Computed values

compound & symmetry & system & measured & method & remark & result \\
\hline
alpha-MoO$_3$ & - & point defect Se$_\text{O}$ (site 3 of 3), 2.08% Se substitution & undoped MoO3 (orthorhombic alpha-MoO3, Pnma): band gap 3.2 eV & DD-RSH-CAM & - & calculated largest E$_g$ near the Fermi energy 2.780 eV; calculated energy of the lowest unoccupied state relative to the highest occupied state 2.780 eV \\
La$_2$Pt$_4$AlGe$_3$ & P$\bar{4}$m2, no. 115 & point defect V$_\text{La}$ (q = 0), 30-atom supercell, referenced to the pure elements & - & r2SCAN+SOC & doubtful: it includes the strain energy of another functional's geometry & E$_f$ 4.63 eV \\
NiBiTe (11$\bar{2}$0) surface & P3m1, no. 156 & 12.0 Å thick layer & - & SG4 & doubtful: it includes the strain energy of another functional's geometry & surface energy σ 0.78 J/m2 \\
UAsS (100) surface & P4/nmm, no. 129 & 5.7 Å thick layer & - & LDA & - & electron work function 3.91 eV \\
Li$_2$TlAsSeS$_3$ & Cm, no. 8 & - & - & HSE06 & - & hole eff. mass (directional harmonic avg.) 0.495 m0; excess enthalpy over a mechanical mixture of I$\bar{4}$2m Li$_2$TlAsS$_4$ and I$\bar{4}$2m Li$_2$TlAsSe$_4$ 1.986 meV/atom \\
ZrTiSe$_3$Te & Pm, no. 6 & point defect Sb$_\text{Te}$ (next to 2 Ti and 1 Zr), substitution level 1/4 & - & r2SCAN+D3(BJ) & - & substitution energy 1.30 eV \\
Mg$_3$MoO$_6$ & R$\bar{3}$, no. 148 & point defect Mg$_\text{i}$ (q = 0), 40-atom supercell, referenced to the pure elements & - & r2SCAN+rVV10 & doubtful: it includes the strain energy of another functional's geometry & E$_f$ -0.88 eV \\
Y3ZrIr8 & Cm & - & - & HSE12s & doubtful: the average over energy may be far from the value at the Fermi level itself, and can even change the other way & DOS near E$_F$ (about ±0.4 eV) 0.537 states/eV per atom \\
RuPt (11$\bar{2}$0) surface & P$\bar{6}$m2, no. 187 & 4.1 Å thick layer & - & rMS-RPBEl & - & electron work function 4.91 eV \\
YNiGe$_2$ & Cmcm, no. 63 & - & - & r2SCAN+rVV10 & - & DOS near E$_F$ (about ±0.2 eV) 0.376 states/eV per atom \\
NbZnGa & P4/nmm & - & - & PBEsol & - & average volume per atom 15.3 A^3/atom \\
Ge$_4$Si$_{11}$C & Cm, no. 8 & - & - & r2SCAN+SOC & - & DOS near E$_F$ (about ±0.4 eV) 0.041 states/eV per atom \\
Pb$_2$SnSe$_3$ (100) surface & Cmmm, no. 65 & 9.1 Å thick layer & - & optB86b-vdW & - & E$_{vac}$ − E$_{CBM}$ 3.93 eV \\
Mn$_2$Ga$_5$ (100) surface & P4/mbm, no. 127 & 13.0 Å thick layer & - & r2SCAN & - & DOS near E$_F$ (about ±0.2 eV) 0.442 states/eV per atom; near-E$_F$ spin polarization -18.18 %; maximum site-projected spin moment 3.699 Bohr magnetons \\
La4GeSb & P21/m & - & - & r2SCAN & - & average volume per atom 32.8 A^3/atom \\
TiIrZnGa (110) surface & F$\bar{4}$3m, no. 216 & 10.8 Å thick layer & - & r2SCAN & - & electron work function 4.51 eV \\
PuOF & P4/nmm, no. 129 & point defect P$_\text{O}$, substitution level 1/8 & - & PBEsol & - & lattice parameter a 3.981 Å; lattice constant c 5.691 Å; ⟨d$_{NN}$⟩ (dopant site, 4-fold coordination) 2.485 Å; change in cell volume per atom 4.582 % \\
CoPt$_5$ & Amm2, no. 38 & point defect O$_\text{i}$ (q = 0), periodic cell with 36 atoms & - & r2SCAN & - & maximum host-atom displacement Δr$_{max}$ 0.500 Å \\
Mg2InBi & P4/mmm & Sb substituting for Bi, 1 in 8 & - & PBEsol & - & substitution energy -0.13 eV \\
WAl$_{12}$ & Im$\bar{3}$, no. 204 & point defect Sb$_\text{W}$, substitution level 1/4 & - & PBEsol & - & DOS near E$_F$ (about ±0.4 eV) 0.334 states/eV per atom \\
RuTlF$_6$ (11$\bar{2}$0) surface & R$\bar{3}$m, no. 166 & 11.5 Å thick layer & - & r2SCAN & doubtful: it includes the strain energy of another functional's geometry & surface energy σ 0.10 J/m2 \\
CaLa2Zn3 & P4/mmm & - & - & HSE03 & - & average volume per atom 26.7 A^3/atom \\
Ta$_5$V$_5$Ge$_6$ & Amm2, no. 38 & point defect Sn$_\text{Ge}$ (site 2 of 4), substitution level 1/12 & - & SevenNet-0 (machine-learned potential) & - & substitution energy 1.41 eV \\
ScNbRuRh & F$\bar{4}$3m, no. 216 & point defect Sc$_\text{Rh}$ (q = 0), periodic cell with 32 atoms & - & r2SCAN & - & mean outward relaxation of the nearest neighbours around the defect 0.061 Å; maximum host-atom displacement Δr$_{max}$ 0.069 Å \\